As measured, Cu (Fm-3m) has a volume of 11.81 Å³/atom (diffraction). At the GGA-PBEsol level, Cu (copper) (space group Fm-3m, No. 225) shows a volume of 11.4 Å³/atom.